| formula | symmetry | case | theory | remark | ω_max(Γ) [cm^-1] | measured |
|---|---|---|---|---|---|---|
| Hg2BrI | I4mm, #107 | - | DFT-PBEsol | without LO-TO splitting | 195 | - |
| alpha-titanium | P63/mmc, #194 | - | EAM (force field) | without LO-TO splitting | 289 | - |
| TiMoN2 (titanium molybdenum nitride) | P-6m2, #187 | under 6 GPa pressure | PET-OMat-S (machine-learned potential) | without LO-TO splitting | 635 | - |
| HfSe2 | I41/amd | - | SevenNet-l3i5 (machine-learned potential) | without LO-TO splitting | 188 | - |
| NbMoN2 (niobium molybdenum nitride) | P-6m2, #187 | under 10 GPa pressure | DFT-PBE | without LO-TO splitting | 592 | - |
| InGa4AlN6 (indium gallium aluminum nitride) | P3m1, #156 | - | SevenNet-l3i5 (machine-learned potential) | without LO-TO splitting | 755 | - |
| niobium diselenide | - | nanosheet | optB88-vdW | without LO-TO splitting | 283 | - |
| Ga2InSb3 (gallium indium antimonide) | P3m1, #156 | - | DFT-PBEsol | without LO-TO splitting | 215 | - |
| beta-NiZn | Pm-3m, #221 | - | revTPSS | doubtful; without LO-TO splitting | 273 | - |
| Ni-Cu-Zn compound NiCu2Zn | P4/mmm, #123 | +1.5% [001] uniaxial strain | PET-OMAD-S (machine-learned potential) | without LO-TO splitting | 259 | - |
| SnSi3 (tin silicide) | P-4m2, #115 | in the unit cell of GeSi3 | GFN1-xTB (tight binding) | without LO-TO splitting | 520 | - |
| KCaZrBiO6 | F-43m | on the lattice of KCaZrNbO6 | SevenNet-l3i5 (machine-learned potential) | without LO-TO splitting | 888 | - |
| Ge3Sn | P3m1, #156 | - | DFT-PBEsol | without LO-TO splitting | 271 | - |
| ReSSe | P63mc, #186 | - | optB88-vdW | without LO-TO splitting | 351 | - |
| In8P7As | Cm, #8 | - | PET-OMAD-S (machine-learned potential) | without LO-TO splitting | 435 | - |
| cubic cadmium(II) sulfide | F-43m, #216 | - | DFT-PBE | without LO-TO splitting | 218 | CdS (F-43m): highest zone-centre phonon = 246 cm⁻¹ (film, 4.1 nm, 100 K, in situ resonant Raman) |